DFT results

Rb2O (R-3m), on the lattice of Cs2O; PBE0; calculated minimum direct energy gap 1.790 eV
WGeO4 (Pnna), biaxial ε∥ = -1%, (010) plane; DFT-PBE; calculated minimum direct energy gap 1.294 eV
CdZnSeTe (P3m1); GW (G₀W₀@PBE); calculated minimum direct energy gap 1.311 eV
NaSb2NbO6 (P4mm); HSE06@PBE; calculated minimum direct energy gap 2.300 eV
AgTlTe (Pnma); DFT-HSE06; calculated minimum direct energy gap 1.223 eV
zincblende cadmium sulfide (F-43m), biaxial ε∥ = -0.5%, (110) plane; GW (G₀W₀@PBE); calculated minimum direct energy gap 1.925 eV [experiment: unstrained CdS (β, zincblende, F-43m): band gap = 2.5 eV]
A-type yttrium oxide; DFT-PBE; calculated minimum direct energy gap 4.440 eV [experiment: Y2O3 (Ia-3): band gap = 5.6 eV (approximate value)]
KLaO2 (R-3m), (10-10) in-plane biaxial strain of +3.6%, no out-of-plane cell relaxation; HSE06@PBE; calculated minimum direct energy gap 5.402 eV
tetragonal BaTiO3 (P4mm), +3% biaxial strain in the (110) plane, other dimensions held; DFT-PBEsol; calculated minimum direct energy gap 2.201 eV [experiment: unstrained BaTiO3 (tetragonal, P4mm): smallest direct gap = 3.13 eV (single crystal, 298 K, from k^2 extrapolation, optical absorption edge)]
cubic lanthanum aluminate (Pm-3m); HSE03; calculated minimum direct energy gap 4.747 eV [experiment: LaAlO3 (R-3c): band gap = 5.6 eV (single crystal, optical measurement)]
bismuth telluride (R-3m), (0001) in-plane biaxial strain of +1%, no out-of-plane cell relaxation; PBE+D3; calculated minimum direct energy gap 0.221 eV [experiment: unstrained Bi2Te3 (R-3m): smallest direct gap = 0.18 eV]
YScInN3 (P3m1), (10-10) in-plane biaxial strain of +1.6%, no out-of-plane cell relaxation; PBE0; calculated minimum direct energy gap 3.849 eV
Ga3P3H2, nanosheet; HSE06@PBE; calculated minimum direct energy gap 2.247 eV
O3-NaCoO2 (R-3m), at 10 GPa; GW (G₀W₀@PBE); calculated minimum direct energy gap 1.998 eV
PbGeSSe (Pmn21), under +4.5% shear between [001] and [100]; DFT-HSE06; calculated minimum direct energy gap 0.803 eV
In2AlAsSb2 (P3m1), biaxial ε∥ = +3%, (0001) plane; PBEsol+D3(BJ) (remark: doubtful: the gap is so narrow that the bands may be crossed or inverted); calculated minimum direct energy gap 0.083 eV
cubic Ba2BiTaO6 (Fm-3m); DFT-PBE; calculated minimum direct energy gap 2.699 eV [experiment: Ba2BiTaO6 (R-3): band gap = 3.2 eV (film, 40 nm, optical absorption)]
strontium aluminum niobate (P4/mmm), using the Sr2ScNbO6 cell parameters; DFT (LDA); calculated minimum direct energy gap 1.260 eV
cubic sodium selenoantimonate; revTPSS; calculated minimum direct energy gap 1.259 eV
In2AlAs3 (I-4m2), -2% [110] uniaxial strain; HSE06@PBE; calculated minimum direct energy gap 0.883 eV
zincblende aluminum nitride, +2% [001] uniaxial strain; PBE0+D4; calculated minimum direct energy gap 5.960 eV [experiment: AlN (F-43m): smallest direct gap = 5.93 eV (film, spectroscopic ellipsometry)]
ordered AlSe0.5S0.5 (P-6m2); PBE+D3(BJ); calculated minimum direct energy gap 2.391 eV
titanium dioxide (Fm-3m), using the ZrO2 cell parameters; DFT-r2SCAN; calculated minimum direct energy gap 1.736 eV [experiment: unstrained TiO2 (anatase, I41/amd): smallest direct gap = 3.5 eV]
LaScAl2O6 (P-3m1), using the LaYAl2O6 cell parameters; DFT-HSE06; calculated minimum direct energy gap 5.136 eV